Calculated properties

r²SCAN+rVV10 run on (110) TiVCN surface (P4/mmm), 8.3 Å thin film (remark: doubtful: it includes the strain energy of another functional's geometry) finished: E_surf = 1.75 J m-2
DFT (PBEsol) run on rock salt LaSb, La-site Ba (Ba_La), 1 of 16 replaced finished: substitution energy E_sub = 1.21 eV
HSE06@PBE run on KAs₄O₆Cl (P6/mmm) finished: calculated widest DOS gap near the Fermi level E_F = 4.380 eV, calculated E_gap (HOMO-LUMO) = 4.380 eV
DFT (PBEsol) run on ScAlO3 (R32) finished: calculated E_g = 4.36 eV
MEAM (force field) run on (100) PdNi surface (C2/m), 4.3 Å thin film finished: E_surf = 1.47 J m-2
DFT (PBE) run on rutile SnO₂ (P4₂/mnm), Sn-site Al (Al_Sn), 1 of 8 replaced finished: calculated widest DOS gap near the Fermi level E_F = 1.046 eV, calculated E_gap (HOMO-LUMO) = 0.000 eV [measured: undoped SnO2 (tetragonal, P42/mnm): band gap 3.6 eV]
DFT (PBE) run on Na₃LiH₄ (Pm3̄m) finished: average ε_∞ = 3.281, polarization-averaged long-wavelength refractive index = 1.811, refractive index difference n_e − n_o = 0.000
MACE-MPA-0 (machine-learned potential) run on MnFeGe₄ (I422) finished: lowest optical phonon frequency at Γ (imaginary shown as negative) = 107.0 cm^-1
PET-OMAD-S (machine-learned potential) run on Sc₃In₂N₅ (Immm) finished: lowest optical phonon frequency at Γ (imaginary shown as negative) = 111.0 cm^-1
PBEsol+D3 run on InGaN₂ (P3m1), neutral N vacancy defect (v_N) (next to 1 Ga and 3 In), vs. pure elements, 36 atoms/cell (remark: doubtful: it includes the strain energy of another functional's geometry) finished: defect formation energy = 1.76 eV
DFT (PBEsol) run on (010) PdNiGeSi surface (Pmc2₁), 17.8 Å thin film finished: D(E) averaged from about 0.2 eV below to about 0.2 eV above E_F = 0.403 states/eV per atom
r2SCAN meta-GGA run on V₃Cr₃Si₂ (R32) finished: calculated E_g = 0.00 eV
HSEsol run on TiSnO₄ (Pmn2₁) finished: calculated widest DOS gap near the Fermi level E_F = 3.367 eV, calculated E_gap (HOMO-LUMO) = 3.367 eV
DFT-LDA run on VTaNbC₃ (P3m1), neutral vanadium vacancy defect (Va_V), 24-atom host supercell finished: D(E) averaged from about 0.4 eV below to about 0.4 eV above E_F = 0.325 states/eV per atom
rSCAN run on Fe₂AlB₂ MAB phase, B-site N (N_B), 25% N doping finished: D(E) averaged from about 0.4 eV below to about 0.4 eV above E_F = 0.502 states/eV per atom, degree of spin polarisation around E_F = -40.40 %, total spin magnetic moment of the cell = 5.811 Bohr magnetons, maximum local spin moment = 1.708 Bohr magnetons
DFT (PBE) run on Ta3Mo (Fm-3m) finished: crystallographic density D_x = 15.13 g/cc, ⟨d_NN⟩ = 2.835 angstrom, unit-cell parameter a = 6.546 angstrom, mean Mo–neighbor distance (8 nearest neighbors) = 2.835 angstrom, mean Ta–neighbor distance (8 nearest neighbors) = 2.835 angstrom
DFT-LDA run on Hf2ZrS2Se4 (Cm), sheet, 1 layer finished: ionisation energy = 5.80 eV
MACE-MPA-0 (machine-learned potential) run on PdNi₂ (I4/mmm) finished: enthalpy of formation = 0.03 eV per atom
r2SCAN meta-GGA run on Co₃NiSi₈ (Pm3̄m) finished: D(E) averaged from about 0.4 eV below to about 0.4 eV above E_F = 0.246 states/eV per atom
DFT (PBEsol) run on ScGe₂NbO₈ (I4̄), neutral Nb-on-Ge antisite (Nb_Ge) (site 1 of 2), vs. pure elements, 24 atoms/cell finished: defect formation energy = -2.20 eV
DFT (PBEsol) run on CoNi₂Si₆ (P3̄m1) finished: unit-cell parameter a = 3.783 angstrom, unit-cell parameter c = 9.244 angstrom, crystallographic density D_x = 4.998 g/cc, ⟨d_NN⟩ = 2.292 angstrom, min. internuclear distance = 2.264 angstrom
r2SCAN meta-GGA run on NbW2Mo3 (C2/m), (100) surface, 19.0 Å film finished: D(E) averaged from about 0.2 eV below to about 0.2 eV above E_F = 0.584 states/eV per atom
DFT-LDA run on (112̄0) Cd₂SSe surface (R3̄m), 7.9 Å thin film finished: ionisation energy = 5.46 eV
DFT (PBE) run on ReTe2 (Pa-3), (110) surface, 4.6 Å film finished: D(E) averaged from about 0.2 eV below to about 0.2 eV above E_F = 0.796 states/eV per atom
r²SCAN+rVV10 run on Ge₂SbBiSe₅ (P3m1) finished: calculated E_g = 0.38 eV
RPBE run on Sn₃SiGe₂C₆ (Cm), Ge-site Ga (Ga_Ge), 1 of 6 replaced finished: calculated widest DOS gap near the Fermi level E_F = 1.292 eV, calculated E_gap (HOMO-LUMO) = 0.000 eV
DFT (PBEsol) run on CsCl-type RuSi (Pm-3m), (110) surface, 10.3 Å film finished: D(E) averaged from about 0.2 eV below to about 0.2 eV above E_F = 0.345 states/eV per atom
r2SCAN meta-GGA run on ThSbSe (P4/nmm), neutral Sb vacancy defect (v_Sb), vs. pure elements, 24 atoms/cell (remark: doubtful) finished: defect formation energy = 0.88 eV
r2SCAN meta-GGA run on cubic CoSe₂ (Pa3̄) finished: calculated E_g = 0.00 eV [measured: band gap 0 eV (a metal, no gap)]
r²SCAN+rVV10 run on rock-salt TaC (Fm-3m), (110) surface, 9.4 Å film (remark: doubtful: it includes the strain energy of another functional's geometry) finished: E_surf = 3.68 J m-2 [measured: TaC (phase not stated): mean surface energy 1.29 J/m² (1373 K)]
MACE-MPA-0 (machine-learned potential) run on SnGeO2 (P4/nmm), neutral Ge vacancy, 32-atom cell, from the pure elements (remark: doubtful: it includes the strain energy of another functional's geometry) finished: defect formation energy = 1.31 eV
r²SCAN+rVV10 run on BiSbSTe2 (R3m), sheet, 2 layers finished: calculated E_g = 0.74 eV